DFT results

With MS0, we obtain for Hf₂Ir₂Co₂ZnIn (space group #115) an average volume per atom of 15 Å³/atom.
With r2SCAN meta-GGA, we obtain for UAgSi (space group P63/mmc) (remark: doubtful) an average volume per atom of 19 Å³/atom.
With MACE-MPA-0 (machine-learned potential), we obtain for RbPbCl₃ (space group #167) an average volume per atom of 36 Å³/atom.
With PET-OMAD-S (machine-learned potential), we obtain for La₃RuPb (space group #221) an average volume per atom of 32 Å³/atom.
With DFT (PBEsol), we obtain for CaCoS₂O₈ (space group #12) (+1% uniaxial strain along [100]) an average volume per atom of 12 Å³/atom.
With DFT (PBEsol), we obtain for WPt₃ (space group #223) an average volume per atom of 15 Å³/atom.
With SevenNet-0 (machine-learned potential), we obtain for Pb₃HgS₂Se₂ (space group #160) an average volume per atom of 35 Å³/atom.
With r2SCAN meta-GGA, we obtain for ZrPtGe (space group Pnma) an average volume per atom of 17 Å³/atom. Measurements on it find a volume of 16.91 Å³/atom (295 K, diffraction).